formula  symmetry  system  method  remark  result  experiment
Ti8Fe3Ni  P422  -  mBEEF  -  V/N 14.7 A^3/atom  -
V$_5$Fe  Cmmm, #65  -  MACE-MPA-0 (machine-learned potential)  -  V/N 12.9 A^3/atom  -
MgCaZn$_3$O$_5$  Imm2, #44  -  DFT (LDA)  -  effective mass of electrons 0.27 m_e  -
WTiRu6  P-6m2  -  DFT-PBEsol  -  lowest q = 0 optical phonon frequency ν$_{opt}$ (minus sign if imaginary) 76.39 1/cm  -
B20 RuGe  -  (111) plane strained biaxially by +1.5%  DFT-PBEsol  -  V/N 14.4 A^3/atom  -
Mn$_4$FeGa  C2/m, #12  -  DFT-HSE06  -  density of states within about 0.4 eV of the Fermi energy 0.419 states/eV per atom; spin polarization around the Fermi energy -41.75 %; maximum spin magnetic moment on a single atom 4.237 Bohr magnetons  -
CGe$_2$Si$_5$  I$\bar{4}$2m, #121  applied [110]–[001] shear of +2.25%  HISS  -  calculated bandgap 0.99 eV  -
CsCl-type PdLi  Pm$\bar{3}$m, #221  -  AM05  -  V/N 12.7 A^3/atom  volume 13.31 Å³/atom (diffraction)
Ba$_2$Ga  I4/mmm, #139  -  DFT (LDA)  -  V/N 37.1 A^3/atom  -
SrTaO3  P4/mbm  -  DFT-r2SCAN  -  a 5.685 Å; unit-cell parameter c 4.040 Å; density 8.052 g/cm^3; ⟨d$_{NN}$⟩ 2.158 Å  -
AgAlSTe  I2$_1$2$_1$2$_1$, #24  -  DFT-PBEsol  -  effective mass of electrons 0.17 m_e  -
ordered LaY$_2$Sn$_{0.5}$Si$_{0.5}$C  I4/mmm, #139  -  DFT-HSE06  -  bulk elastic modulus 80 GPa  -
ordered Ga$_{0.4}$Al$_{0.6}$Sb  R3m, #160  -  PET-OMat-S+D3(BJ) (machine-learned potential)  -  heat of formation -0.07 eV per atom  -
ordered Na$_{0.5}$Li$_{0.5}$CsS  C2/m, #12  -  DFT-r2SCAN  -  heat of formation -1.16 eV per atom  -
Mg2PbGeP2As2  C2  -  DFT-PBEsol  -  calculated bandgap 0.58 eV  -
Rb$_3$ClBr$_2$  P$\bar{3}$m1, #164  -  PBEsol+SOC  without LO-TO splitting  highest-frequency Γ mode without LO–TO splitting 134 1/cm  -